crystal & space group & case & method & remark & result & lab value \\
\hline
Au$_2$InSb & R$\bar{3}$m, #166 & - & PET-OMat-S (machine-learned potential) & doubtful: it relaxed to a cell whose proportions differ from the given one's by over 8%; without LO-TO splitting & highest optical phonon frequency at Γ 100 1/cm & - \\
TlLi$_2$PO$_4$ & I$\bar{4}$2m, #121 & - & GAM & - & formation energy from the elements -1.9 eV/atom & - \\
MgTl$_{2}$SiTe$_{4}$ & No. 121 & - & TASK & - & calculated band-gap energy 1.7 eV & - \\
CoRuScP$_2$ & I$\bar{4}$m2, #119 & - & PET-OMat-S (machine-learned potential) & - & G$_{VRH}$ 83.97 GPa; Hill Young's modulus E$_H$ 217.6 GPa; elastic constant C$_{11}$ 285.6 GPa; elastic constant C$_{12}$ 130.4 GPa; elastic constant C$_{13}$ 114.3 GPa; elastic constant C$_{33}$ 310.5 GPa & - \\
4H-tin disulfide & P6$_3$mc, #186 & - & r2SCAN+D3(BJ) & - & lattice constant a 3.658 Å; c-axis lattice parameter 11.90 Å; density ρ 4.403 g/cm³; average distance from each atom to its closest neighbor 2.568 Å; mean interatomic distance between tin and its 6 nearest neighbouring atoms 2.569 Å & a = 3.649 Å (C27 polytype); SnS2 (hexagonal, P-3m1): density 4.5 g/cm³ \\
AlAgMg$_2$ & P6$_3$/mmc, #194 & - & LDA & - & near-Fermi-level density of states (DOS, window half-width ≈ 0.2 eV) 0.274 states/eV per atom & - \\
ZnMnNiSr & R3m, #160 & - & SCAN+rVV10 & - & average volume per atom 21 Å^3/atom & - \\
magnesium aluminate & Cmcm, #63 & uniaxial [001] strain of +1% & PBEsol & - & calculated direct band gap 4.988 eV & - \\
Cu2In2SSe3 & C2 & - & PBEsol & - & compression modulus 66 GPa & - \\
CaGe$_4$O$_9$ & C2, #5 & (010) plane strained biaxially by +0.5% & r2SCAN & - & static k value 12 & - \\
Hf2ZnNi3Al2 & P-4m2 & - & r2SCAN & - & formation energy from the elements -0.5 eV/atom & - \\
ZrScN & P$\bar{6}$m2, #187 & (11$\bar{2}$0) plane strained biaxially by +0.75% & PET-MAD-S 1.6 (machine-learned potential) & - & strain energy per atom 1.284 meV/atom; average in-plane stress (tensile positive) 1.801 GPa & - \\
Ti$_2$VHfS$_8$ & P3m1, #156 & - & HSE06 & - & maximum site-projected spin moment 1.215 Bohr magnetons & - \\
Co$_4$Eu$_2$AsP$_3$ & Amm2, #38 & - & r2SCAN & doubtful: it relaxed to a cell whose proportions differ from the given one's by over 8%; without LO-TO splitting & highest optical phonon frequency at Γ 382 1/cm & - \\
Ca2SnO4 & Pbam & at 9 GPa & PET-OMat-S+D3(BJ) (machine-learned potential) & - & average volume per atom 12 Å^3/atom & Ca2SnO4 (Pbam) at ambient pressure: volume 13.02 Å³/atom (diffraction) \\
GePb$_2$Te$_3$ & P$\bar{3}$m1, #164 & - & LDA & - & average volume per atom 30 Å^3/atom & - \\